With PBEsol+DMFT at 600 K with no U on the anions, we obtain for Fe-langasite TaFe3Sr3Si2O14 a photon energy at α = 5 × 10⁴ cm⁻¹ for an insulator in DMFT of 4.0 eV, a DMFT absorption coefficient at 633 nm of 0.0 per μm, a reflectance at a wavelength of 633 nm from dynamical mean-field theory of 10 %, a paramagnetic-phase gap from DMFT optics of 3.5 eV and a solar-weighted absorptance of the 200-nm-thick insulator film from dynamical mean-field theory of 1 %.
In experiments on SrCuN (Pnma), the volume is 17.92 Å³/atom (diffraction). Calculations on SrCuN in Pnma with r2SCAN+rVV10 yield a volume of 17.5 Å³ per atom.